At the optB86b-vdW level, Li3CuCl2 in P4/nmm shows a formation energy per atom of -1.26 eV/atom.
According to HSE06, orthorhombic Cs2 F3 Li1 in Cmcm has a theoretical electronic band gap of 7.73 eV.
At the PBEsol level, rhombohedral As2 Lu1 Sc1 in R-3m shows a phonon-limited electrical resistivity at 300 K in the lowest-resistivity direction of 15.05 μΩ-cm, a ρ$_{max}$/ρ$_{min}$ over crystal directions of 1.02, a phonon-limited electrical resistivity at 77 K from the Ziman formula of 1.80 μΩ-cm, a temperature coefficient of the phonon-limited resistivity at 300 K of 0.38 % per K, a τ$_{Drude}$(300 K) of 34.6 fs and a PBEsol plasma energy of 3.05 eV.
At the r²SCAN+rVV10 level, tetragonal Au2 K1 P1 in P4/nmm shows a formation energy per atom of -0.41 eV/atom.
At the r²SCAN+rVV10 level, CdZnSi2Sb4 in I-4 shows a m*$_{DOS}$,e of 0.33 m0, a m*$_e$ along the lightest axis of 0.17 m0, a maximum directional electron effective mass of 0.18 m0, an energy separation to the next conduction band at the CBM of 0.34 eV, a hole DOS mass of 0.45 m0 and a lowest hole effective mass in any crystal direction of 0.27 m0.
According to r2SCAN, monoclinic Cu1 P3 Zn4 in Cm has a formation energy per atom of -0.19 eV/atom.
At the the Bethe-Salpeter equation (on r²SCAN's bands) level, Na3HTe in Pm-3m shows a Bethe-Salpeter binding energy E$_b$ of the first singlet exciton of 0.375 eV, a splitting between the lowest singlet and the lowest bright exciton of 0.000 meV, a total oscillator strength f$_{tot}$ of the first bright exciton of 12.65 per nm³, a polarization-maximized oscillator strength of the lowest bright excitonic transition of 12.7 per nm³ and a singlet–triplet exchange splitting of the lowest exciton of 171.3 meV.
According to isotropic Eliashberg theory in PBEsol, tetragonal Li1 N1 in I-4m2 has an isotropic Eliashberg T$_c$ of 0.0 K.
According to r2SCAN, orthorhombic Al1 Li1 Si2 Sr2 in Ibam has an average volume per atom of 23.9 Å³/atom.
According to PBEsol, tetragonal Mo4 Ru6 Sc5 in I4/mmm has a net magnetic moment μ of 0.00 μB/atom.
At the time-dependent LDA level, Li2SiCl6 in Fm-3m shows a main peak position of the TDDFT energy-loss function of 21.1 eV.
At the r2SCAN level, tetragonal I2 In1 La1 O1 in P4/nmm shows a m*$_{DOS}$,e of 2.50 m0, a m*$_e$ along the lightest axis of 0.47 m0, an energy separation to the next conduction band at the CBM of 0.58 eV, a hole DOS mass of 3.29 m0, a lowest hole effective mass in any crystal direction of 0.65 m0 and an energy separation between the highest and second-highest valence bands at the VBM k-point of 0.57 eV.
According to r²SCAN+rVV10, monoclinic O3 Tl1 V1 in Cm has a net magnetic moment μ of 0.00 μB/atom.
At the HSE06 level, pyrochlore Pb$_2$Ta$_2$O$_7$ shows a theoretical smallest direct gap of 2.69 eV, a bandgap calculated with spin–orbit coupling (SOC) of 2.58 eV, a mass density of 9.60 g cm⁻³ and an energy relative to competing phases of 79 meV atom⁻¹.
At the HSE06 level, rhombohedral Ag1 Al1 S2 in R3m shows a theoretical electronic band gap of 2.73 eV. As measured, Ag1 Al1 S2 (I-42d) has a band gap of 3.13 eV (single crystal, room-temperature gap).
At the r2SCAN level, trigonal F6 Li2 Sn1 in P-31m shows an ε$_∞$ of 2.18.
According to HSE06, 2H-MoSeS in P6$_3$mc has a theoretical electronic band gap of 1.43 eV. In the lab, MoSeS (P3m1) shows a band gap of 1.96 eV (film, 1 layer, 13 K, scanning tunnelling spectroscopy).
At the r2SCAN level, Cu3MgS8 in P21 shows an average volume per atom of 17.0 Å³/atom.
According to r²SCAN+rVV10, Na4CuAuSb2 in C2/m has an average volume per atom of 24.4 Å³/atom.
At the a calculation of masses (PBEsol's bands fitted to HSE06's, with spin-orbit coupling) level, InI in Cmcm shows an n-type Fermi surface complexity factor N$_v$*K* from HSE06 of 2.2, a conduction-band DOS effective mass from HSE06 of 0.39 m0, a HSE06 conduction-band effective mass in the light-mass direction of 0.17 m0, a m$_e$* (HSE06, heaviest direction) of 0.43 m0, a minimum same-k energy spacing from the lowest conduction band to the next near the conduction band minimum in HSE06 of 0.88 eV and an assured electron Fermi-surface complexity factor N$_v$*K* at the HSE06 level of 2.2.
According to r²SCAN+rVV10, monoclinic Bi4 O13 Re2 in P2$_1$ has a low-frequency dielectric constant of 26.1.
According to r2SCAN, LaNiPO in P4/nmm has a mass density of 6.13 g cm⁻³, an energy relative to competing phases of -41 meV atom⁻¹, an atomisation energy per atom of 5.83 eV/atom and a total density of states (TDOS) at E$_F$ of 0.33 per eV per atom.
At the vdW-DF3-opt2 level, trigonal Na1 Nb2 Te4 in P3m1 shows a theoretical electronic band gap of 0.00 eV.
At the HSE06 level, tetragonal Br1 Cl1 K1 in I4/mmm shows a theoretical smallest direct gap of 3.41 eV.